| Compound | Space group | System | Functional | Remark | Result | lab value |
|---|---|---|---|---|---|---|
| ordered Zr0.5Ti0.5Se2 | #13 | - | PBEsol | - | density ρ 5.394 g/cm³; ⟨dNN⟩ 2.531 Å; lattice parameter a 6.415 Å; length of lattice vector b 7.296 Å; unit-cell edge length c 6.389 Å; lattice angle β of the conventional cell 110.5 ° | - |
| La1 Ni1 Zn2 | #65 | +1.2% [010] uniaxial strain | PBEsol | - | V/N 18.8 A^3/atom | - |
| Al6 N8 Sn1 Zn1 | #6 | uniaxial strain ∥ [010]: -4.5%, transverse dimensions constant | PBE | - | electron effective mass m* 0.28 m_e | - |
| BaPbZr2O6 | Pmm2 | +3% uniaxial strain along [001], other dimensions held | r2SCAN | - | electron effective mass m* 0.69 m_e | - |
| M'-type YTaO4 | - | -1.5% isotropic strain within the (100) plane | PBEsol | - | harmonic average of the effective mass of holes over crystal directions 1.775 m_e; energy difference ΔE with respect to the unstrained lattice 5.196 meV per atom; ⟨σ∥⟩ (tension positive) -4.346 GPa | - |
| MnHg2S3 | I-4m2 | - | PET-OMat-S+D3(BJ) (machine-learned potential) | - | bulk modulus B 57 GPa | - |
| Mn1 P1 Se3 | #12 | with the lattice vectors of MnPS3 | r2SCAN0 | - | largest on-site spin moment 4.439 μ_B | unstrained Mn1 P1 Se3 (layered rhombohedral, R-3): ordered moment = 4.666 μB (powder, for Mn, 15 K, neutron magnetic PDF) |
| ZrPtGe | F-43m | - | PW91 | - | V/N 20.0 A^3/atom | ZrPtGe (Pnma): volume = 16.91 Å³/atom (295 K, diffraction) |
| Al1 B5 N5 P1 | #156 | - | r2SCAN | - | average DOS within approximately ±0.4 eV of the Fermi level 0.262 states/eV per atom | - |
| Hf1 Se2 | #194 | 2 GPa | r2SCAN | doubtful: it includes the strain energy of another functional's geometry | H − H(1T) 202.7 meV per atom | - |
| α-cristobalite SiO2 | - | +1% [110] uniaxial strain | non-SCC DFTB (tight binding) | - | energy difference ΔE with respect to the unstrained lattice 0.261 meV per atom; uniaxial stress (+ tensile, − compressive) 0.629 GPa | - |
| C6 Si5 Sn1 | #156 | - | GFN1-xTB (tight binding) | - | C13 82.63 GPa; C33 424.7 GPa; C44 96.80 GPa | - |
| P8 Pb3 Si3 | #6 | - | PBE | - | density ρ 4.458 g/cm³; ⟨dNN⟩ 2.406 Å; lattice parameter a 8.787 Å; length of lattice vector b 3.387 Å; unit-cell edge length c 11.98 Å; lattice angle β of the conventional cell 94.73 ° | - |
| Si2 Ti1 V1 | #47 | - | AM05 | - | calculated band gap 0.00 eV | - |
| O6 Sn1 Sr2 Ti1 | #225 | - | PBEsol | - | V/N 12.6 A^3/atom | - |
| Cd5Se2Te3 | I-4m2 | at 1 GPa | PBE | - | harmonic average of the effective mass of holes over crystal directions 0.137 m_e | - |
| gamma-TiH | #131 | +1.2% isotropic strain within the (001) plane | r2SCAN | without LO-TO splitting | maximum zone-center phonon frequency (no LO-TO splitting) 1425 cm⁻¹ | - |
| Al1 Co1 Ni1 Rh1 | #119 | - | LAK | - | calculated band gap 0.00 eV | - |
| In1 Se1 | #225 | with the lattice vectors of InTe | PBE | - | average DOS within approximately ±0.2 eV of the Fermi level 0.601 states/eV per atom | - |
| C1 Ge1 In1 Nb1 | #160 | - | LDA | - | calculated band gap 0.00 eV | - |
| SiGe | P3m1 | at 4 GPa | rev-vdW-DF2 | - | lowest optical-branch frequency at the BZ center (negative for an imaginary mode) 51.61 cm⁻¹ | - |
| SnHf2SiO8 | Immm | - | PBEsol | - | lattice parameter a 6.158 Å; length of lattice vector b 6.590 Å; unit-cell edge length c 6.592 Å; density ρ 7.845 g/cm³; ⟨dNN⟩ 1.907 Å | - |
| stannite Cu2CdSnSe4 | I-42m | +3% uniaxial strain along [110] | PET-MAD-S 1.6+D3(BJ) (machine-learned potential) | - | V/N 24.3 A^3/atom | unstrained Cu2CdSnSe4 (I-42m): volume = 24.26 Å³/atom (diffraction) |
| O8 Sc1 Ta2 Y1 | #3 | +1% isotropic strain within the (001) plane | PBEsol | - | first-shell Sc bond distance (max.) 2.213 Å; εzz (z normal to the (001) plane) -0.738 % | - |